DFT results

## Pb<sub>2</sub>CdSnS<sub>4</sub> in R-3m
B3LYP results
calculated band gap: 1.29 eV

## Ag<sub>3</sub>NbSe<sub>2</sub>Te<sub>2</sub> in Cmm2
r²SCAN results
remark: doubtful
mean electron mass: 1.06 electron masses

## K4AuCl3 in Pm-3m
GGA-PBEsol results
hole mass (harmonic mean over directions): 3.627 m_e
shear modulus (Hill average): 8.60 GPa
Young's modulus (Hill average): 21.98 GPa
elastic constant C11: 38.82 GPa
elastic constant C12: 5.34 GPa

## Hg4SSeTe2 in P-42m, #111
Stillinger-Weber (force field) results
shear modulus (Hill average): 16.55 GPa
Young's modulus (Hill average): 44.64 GPa
elastic constant C11: 65.03 GPa
elastic constant C12: 39.29 GPa
elastic constant C13: 41.47 GPa
elastic constant C33: 66.59 GPa

## In<sub>4</sub>AlPAs<sub>4</sub> in Imm2, at 1.5 GPa
HSE results
calculated band gap: 1.08 eV

## Fe<sub>2</sub>AlV in Cmmm
r²SCAN results
density: 6.901 g/cm³
mean distance to the nearest neighbour: 2.438 Å
mean distance from V to its 8 nearest neighbours: 2.420 Å

## Hf<sub>2</sub>NbC<sub>2</sub> in R-3m
HSE results
volume: 14.2 Å³ per atom

## AuGeTaO<sub>5</sub> in C2/c
r²SCAN results
energy of formation: -1.85 eV per atom

## Sc<sub>2</sub>MgO<sub>4</sub> in R3m
DD-PBE0 results
calculated band gap: 5.47 eV

## MgScAg2 in Fm-3m
HSE results
density of states within about 0.2 eV of the Fermi level: 0.550 states/eV per atom
mean Fermi velocity: 6.484 10⁵ m/s

## NbNi5 in Cmmm
WC results
calculated band gap: 0.00 eV

## CoSnF<sub>6</sub> in R-3
DFT-LDA results
remark: doubtful: it relaxed to a cell whose proportions differ from the given one's by over 8%
largest spin moment on one atom: 2.631 μB

## MgY<sub>2</sub>B<sub>6</sub> in P6/mmm
DFT-LDA results
density of states within about 0.2 eV of the Fermi level: 0.394 states/eV per atom

## HgMg<sub>3</sub>S<sub>3</sub>Se in R3m
r²SCAN results
lowest optical phonon at the zone centre (negative if imaginary): 27.27 cm⁻¹
mean electronic relative permittivity: 4.843
long-wavelength refractive index (mean over directions): 2.201

## Ag2ZnSiO4 in I-4
GGA-PBEsol results
lowest optical phonon at the zone centre (negative if imaginary): 29.41 cm⁻¹

## NaRhO<sub>2</sub> in Fd-3m
GGA-PBEsol results
volume: 10.7 Å³ per atom
lab value: NaRhO2 (R-3m): volume 10.75 Å³/atom (diffraction)

## Pt<sub>3</sub>In in P6<sub>3</sub>/mmc
BEEF-vdW results
energy of formation: -0.32 eV per atom

## TiRuIrSn in I-4m2
PET-OMAD-S (machine-learned potential) results
energy of formation: -0.57 eV per atom

## LiMgPtP in F-43m
PET-MAD-S 1.6 (machine-learned potential) results
lowest optical phonon at the zone centre (negative if imaginary): 48.19 cm⁻¹

## α-BaHfP<sub>2</sub>O<sub>8</sub>
WC results
remark: doubtful: it includes the strain energy of another functional's geometry
energy of formation: -2.87 eV per atom

## Ga<sub>2</sub>Al<sub>5</sub>P<sub>4</sub>Sb<sub>3</sub> in R3m, under biaxial strain of +3% in the (11-20) plane
SevenNet-l3i5 (machine-learned potential) results
lowest optical phonon at the zone centre (negative if imaginary): 33.54 cm⁻¹

## Nb3Ag2 in I4/mmm
r²SCAN results
density of states within about 0.2 eV of the Fermi level: 0.642 states/eV per atom
Drude plasma energy (mean over directions): 4.643 eV
Drude plasma energy (in the basal plane): 4.800 eV
Drude plasma energy (along c): 4.313 eV
resistivity times mean free path, ρλ (mean over directions): 11.21 10⁻¹⁶ Ω m²
resistivity times mean free path, ρλ (in the basal plane): 10.34 10⁻¹⁶ Ω m²

## NaAg<sub>4</sub>Cl<sub>5</sub> in I4/mmm, +1.5% strain along [001], no Poisson relaxation
HSE results
lowest optical phonon at the zone centre (negative if imaginary): 25.38 cm⁻¹

## TiTaAlC in P-6m2
HSE12s results
remark: doubtful: it includes the strain energy of another functional's geometry
energy relative to the P63mc structure: -0.89 meV/atom